H2O (P41212): theory against experiment

Density: calculated: DFT (r2SCAN) 1.23 g/cm³ | measured: 1.14 g/cm³ (ice III, 98 K, high-pressure phase held at 1 atm)
Volume: calculated: DFT (r2SCAN) 8.14 Å³/atom | measured: 8.59 Å³/atom (diffraction)